Simulation summary

Mg14SiAs in Amm2 / GGA-PBE / formation energy: 0.00 eV per atom
monoclinic Fe2Mn in #12, under uniaxial strain of -0.75% in the [100] direction / GGA-PBEsol (remark: doubtful) / longest distance from Mn to its first shell of neighbours: 2.452 Å / mean transverse strain: 0.165 %
rhombohedral GeSi9 in #160 / GGA-PBEsol / hole mass (harmonic mean over directions): 0.208 m_e
W2GeSi3 in Pm, -3% uniaxial strain along [001] / GGA-PBEsol / volume: 13.5 Å³ per atom
orthorhombic SnTi2Ba3O9 in #65, under uniaxial strain of +1.2% in the [100] direction / r2SCAN+D3(BJ)-ATM / volume: 13.2 Å³ per atom
tetragonal ZnBa3P2S in #123, P = 1.5 GPa / GGA-PBE / lowest optical phonon at the zone centre (negative if imaginary): 29.32 cm⁻¹
orthorhombic Ge3Si3N8 in #44, (001)-plane biaxial strain: -1.5% / DFT-LDA / theoretical band gap: 2.13 eV
monoclinic InSc2YN4 in #10 / PET-MAD-S 1.6 (machine-learned potential) / bulk modulus: 176 GPa
rhombohedral InTiO3 in #161 / MACE-MPA-0 (machine-learned potential) (remark: without LO-TO splitting) / highest zone-center phonon frequency: 579 cm⁻¹
orthorhombic Ti2ZrHfSi8 in #38, (001)-plane biaxial strain: +2% / AM05 / density of states within about 0.4 eV of the Fermi level: 0.297 states/eV per atom
cubic WLaSrKO6 in #216 / GW (G0W0 from PBE) / theoretical band gap: 3.76 eV
fluorite CdF2, P = 12 GPa / PET-OMAD-S (machine-learned potential) / volume: 11.9 Å³ per atom [expt.: CdF2 (Fm-3m) at ambient pressure: volume 13.03 Å³/atom (diffraction)]
WRuIrCo in Pmmm / MACE-MPA-0 (machine-learned potential) / lowest optical phonon at the zone centre (negative if imaginary): 113.5 cm⁻¹
trigonal GaBaGeH in #156, constrained to the SrGaGeH lattice / GGA-PBE / shear modulus (Hill average): 43.49 GPa / Young's modulus (Hill average): 106.3 GPa / elastic constant C11: 147.2 GPa / elastic constant C12: 36.60 GPa / elastic constant C13: 38.34 GPa
monoclinic Ni3PtSi4 in #6, (001)-plane biaxial strain: +1% / PET-MAD-S 1.6 (machine-learned potential) / energy relative to the unstrained cell: 2.060 meV/atom / mean in-plane stress, positive in tension: 2.525 GPa
Pb3SnTe4 in P4/mmm / PET-OMAD-S (machine-learned potential) / formation energy: -0.35 eV per atom